Simulation summary

At the r2SCAN level, VW4Al [C2/m] shows an absorption of a small sphere in water (400 to 700 nm) of 8.9 μm²/μm³ and an absorption of a small sphere in water (700 to 1350 nm) of 3.8 μm²/μm³.
According to r2SCAN, In7Bi [I4/mmm] has a permittivity at 633 nm (ε1) of -39 and a permittivity at 633 nm (ε2) of 20.
According to r²SCAN + SOC, Ga2Se4Sn [Cccm] has a valence spin splitting of 0.00 meV, a valence spin splitting coefficient α of 0.00 eV Å, a conduction spin splitting of 0.00 meV and a conduction spin splitting coefficient α of 0.00 eV Å.
At the r²SCAN+U level, F6GaMo [R-3] shows a bulk modulus of 34 GPa.
According to r2SCAN, HfTaMo [Imma] has an elastic constant (C11) of 291 GPa, an elastic constant (C12) of 127 GPa, an elastic constant (C13) of 154 GPa, an elastic constant (C22) of 256 GPa, an elastic constant (C23) of 148 GPa and an elastic constant (C33) of 265 GPa.
According to r2SCAN, AgSc8 [I4/mmm] has a permittivity at 633 nm (ε1) of -1.7 and a permittivity at 633 nm (ε2) of 14.
At the r2SCAN level, BiFeSe [Pbca] shows a field gradient Vzz (Se) of 9.55 ×10²¹ V/m² and a field gradient's asymmetry (Se) of 0.30.
According to r²SCAN+U+rVV10, InVBr3 [Pnma] has a distance to the next valence band of its spin of 0.00 eV.
At the r²SCAN + SOC level, Rb2SSe2Si [C2/m] shows a valence spin splitting of 0.00 meV, a valence spin splitting coefficient α of 0.00 eV Å, a conduction spin splitting of 0.00 meV and a conduction spin splitting coefficient α of 0.00 eV Å.
At the r²SCAN+rVV10 level, C12H12Cl2CuN8O8 [C2/m] shows a mean Bader charge (Cu) of 1.16 e, a mean Bader charge (C) of 0.65 e, a mean Bader charge (O) of -1.05 e, a mean Bader charge (N) of -1.31 e, a mean Bader charge (H) of 0.28 e and a mean Bader charge (Cl) of 3.28 e.
At the r2SCAN level, BaIn2MgRu [P4/mmm] shows an interband ε2 (3 eV) of 12 and an interband ε2 (5 eV) of 5.8.
According to r2SCAN, CuHfPd2 [Pmmn] has an interband ε2 (3 eV) of 17 and an interband ε2 (5 eV) of 10.
At the HSE06 level, CoO8V3 [Iba2] shows a sizes of the largest moments within atomic spheres (Co) of 2.58 μB and a sizes of the largest moments within atomic spheres (V) of 0.73 μB. In the lab, CoO8V3 (alpha, orthorhombic Ibam) shows an ordered moment of 3.53 μB (for Co, 5 K, single crystal neutron diffraction).
At the r²SCAN+U level, inverse spinel Al2NiO4 [P4_122] shows an elastic constant (C11) of 409 GPa, an elastic constant (C12) of 114 GPa, an elastic constant (C13) of 167 GPa, an elastic constant (C33) of 337 GPa, an elastic constant (C44) of 145 GPa and an elastic constant (C66) of 93.7 GPa.
At the r2SCAN level, Ga2LaMgPd2 [P-3m1] shows a mean Bader charge (La) of 1.53 e, a mean Bader charge (Mg) of 1.59 e, a mean Bader charge (Pd) of -1.26 e and a mean Bader charge (Ga) of -0.30 e.
According to HSE06, MgPd3Au2 [P-62m] has a calculated band gap of 0.00 eV.